First-principles data

According to LDA, ZrHf2Se6 (P-31m, #162) (P = 3 GPa) has a theoretical band gap of 0.0 eV.
At the PBE0@PBE level, Al2GaInO6 (Cm, #8) shows a theoretical band gap of 5.2 eV.
At the GGA-PBE level, Cu4InBi (P-6m2) (at 8 GPa) shows a theoretical band gap of 0.0 eV.
At the GGA-PBEsol level, TiSiO4 (P63mc) (+0.5% biaxial strain in the (0001) plane) shows a theoretical band gap of 4.1 eV.
According to BLYP, ScZr2C3 (I4/mmm) (+3% biaxial strain in the (110) plane) has a theoretical band gap of 0.0 eV.
According to HSE06@PBE, InGaO3 (R3c) has a theoretical band gap of 3.3 eV. Experiment gives InGaO3 (β-Ga2O3 type, C2/m) a band gap of 3.3 eV (approximate).
According to HSE, WSSe (P-6m2, #187) (P-6m2 ordered phase, 5% dissimilar pairs) has a theoretical band gap of 1.1 eV. As measured, WSSe (P3m1) has an optical gap of 1.84 eV (film, 1 layer, photoluminescence band centre).
At the rSCAN level, LiLu2Pt (Fm-3m) (+1.6% uniaxial strain along [001]) shows a theoretical band gap of 0.0 eV.
According to LAK, LaYO3 (P3m1) (-1.2% uniaxial strain along [1-100]) has a theoretical band gap of 4.6 eV.
At the r²SCAN+rVV10 level, HgCd4S5 (Imm2, #44) ((001) plane strained biaxially by +1%) shows a theoretical band gap of 1.1 eV.
According to HSE06@PBE, Mo3WS6Se2 (Pmm2, #25) (+1.2% shear deformation between [100] and [001]) has a theoretical band gap of 1.3 eV.
At the LDA level, ZnO (P4/mmm, #123) ((001) plane strained biaxially by -2.4%) shows a theoretical band gap of 0.0 eV. Experiment gives unstrained ZnO (phase not stated) a band gap of 3.2 eV (near room temperature).